Within PBEsol, TiSn (space group P6/mmm) is found to have a total magnetic moment per atom of 0.1 μ_B/atom.
LiO (space group P42/mnm) (+1.6% uniaxial strain along [100]) was studied in HSE06, where its calculated direct band gap equals 5.948 eV, its elastic strain energy equals 0.105 meV atom⁻¹ and its stress along the uniaxial loading direction (positive for tension) equals 0.223 GPa. Experiment gives unstrained LiO (P63/mmc) an optical gap of 3.0 eV (powder, 295 K, UV/Vis diffuse reflectance).
GaPSSe3 (space group P1) was studied in DSH, where its calculated direct band gap equals 3.402 eV.
La3AgN3 (space group P4/mmm) was studied in HSEsol, where its calculated band gap E_g equals 0.0 eV.
InAl3P3Sb (space group P3m1) was studied in LDA, where its B_0 equals 73 GPa.
CaTi2N3 (space group Immm) was studied in TM, where its enthalpy of formation equals -1.6 eV per atom.
Within SevenNet-0+D3(BJ) (machine-learned potential), Ba2MgF6 (space group P-3m1) is found to have a mean atomic volume of 15 Å³ per atom.
Na2MgSnSe4 (space group I-4) (at 1.5 GPa) was studied in HSE06, where its calculated band gap E_g equals 2.6 eV.
Within PET-MAD-S 1.6 (machine-learned potential), Li2Ba2ZrS5 (space group C2/m) (+0.5% biaxial strain in the (001) plane) is found to have an elastic strain energy of 0.333 meV atom⁻¹ and an average in-plane stress (tensile positive) of 0.471 GPa.
Within r2SCAN, LaCuSn (space group P63mc) (remark: doubtful: this method may have relaxed the cell to another structure than the given one; without LO-TO splitting) is found to have a highest-frequency Γ mode without LO–TO splitting of 185 cm-1.
YMoO3 (space group Pnma) (+1.2% uniaxial strain along [001]) was studied in HSE06 (remark: not the ground state), where its calculated band gap E_g equals 1.7 eV.
Within SCAN+rVV10, TeBr3 (space group Cm) (at 0.5 GPa) is found to have a mean atomic volume of 33 Å³ per atom.
YTeH (space group P-6m2) (-3.6% uniaxial strain along [0001], other dimensions held) was studied in HSE06, where its calculated direct band gap equals 2.116 eV.
Ti4Cr (space group I4/m) (-3% biaxial strain in the (001) plane) was studied in BLYP, where its mean atomic volume equals 16 Å³ per atom.
Within r2SCAN, MgZn2O3 (space group I-4m2) (at 15 GPa) is found to have a mean atomic volume of 11 Å³ per atom.
Within r2SCAN, Hg4Se2STe (space group Amm2) is found to have an enthalpy of formation of -0.2 eV per atom.
B3N2P (space group I-4m2) was studied in PBEsol, where its elastic constant C33 equals 567.3 GPa, its elastic constant C44 equals 292.5 GPa, its VRH Poisson's ratio equals 0.147, its Vickers hardness H_V from an empirical formula equals 38.15 GPa, its speed of sound (longitudinal, polycrystalline) equals 13.54 km/s and its transverse wave speed c_T in a polycrystalline solid equals 8.711 km/s.
ZrAgAu4 (space group F-43m) was studied in r2SCAN, where its theoretical density equals 14.57 g/cm^3, its average nearest-neighbour interatomic distance equals 2.863 Å, its unit-cell parameter a equals 7.663 Å and its mean bond length between the Au site and its 6 nearest neighbours equals 2.709 Å.
GaZn2Ge (space group R3m) (on the lattice of GaAl2Ge) was studied in rev-vdW-DF2, where its average DOS within approximately ±0.2 eV of the Fermi level equals 0.422 states/eV per atom and its mean magnitude of the group velocity on the Fermi surface equals 10.42 10⁵ m/s.
Within rev-vdW-DF2, Nb5Pt (space group Cmmm) (remark: doubtful: it includes the strain energy of another functional's geometry) is found to have an enthalpy of formation of -0.2 eV per atom.
PbCd3Se3Te (space group Pmm2) (-1.5% biaxial strain in the (010) plane) was studied in r2SCAN (remark: without LO-TO splitting), where its highest-frequency Γ mode without LO–TO splitting equals 182 cm-1.
ScTiPd2 (space group P4/mmm) was studied in PBEsol, where its bulk resistivity × MFP, basal plane equals 7.071 10⁻¹⁶ Ω m² and its ρλ figure of merit for c-axis transport equals 6.795 10⁻¹⁶ Ω m².
Within M06-SX, In4AlGaP4Sb2 (space group P1) (on the lattice of In4AlGaAs4Sb2) is found to have a calculated direct band gap of 0.493 eV.
Within LDA, W3Hg (space group Pm-3n) (on the lattice of Ta3Hg) is found to have an average DOS within approximately ±0.2 eV of the Fermi level of 0.437 states/eV per atom.
KRhS2 (space group P-3m1) was studied in HLE17, where its electron band mass equals 0.60 m0.
WRu5Al4 (space group P4/mmm) was studied in PET-OMat-S (machine-learned potential), where its B_0 equals 207 GPa.
Within LDA, Ra3Sr3S2O4 (space group P-1) (remark: doubtful) is found to have a directionally averaged hole effective mass (harmonic mean) of 0.932 m0.
Within BEEF-vdW, ScAl2N3 (space group I-4m2) (remark: doubtful) is found to have a directionally averaged hole effective mass (harmonic mean) of 1.881 m0.
CdHgZn5S7 (space group R3m) was studied in N12 (remark: doubtful: it includes the strain energy of another functional's geometry), where its enthalpy of formation equals -0.6 eV per atom.
Within MACE-MPA-0 (machine-learned potential), KAl2NbO6 (space group C2/m) is found to have a lowest optical phonon frequency at Γ (imaginary shown as negative) of -116.6 cm-1.
Mg2PAt (space group I-42d) was studied in r2SCAN, where its mean atomic volume equals 31 Å³ per atom.
In2GaAlSe4 (space group C2) (+4.5% biaxial strain in the (001) plane, other dimensions held) was studied in r2SCAN (remark: without LO-TO splitting), where its highest-frequency Γ mode without LO–TO splitting equals 337 cm-1.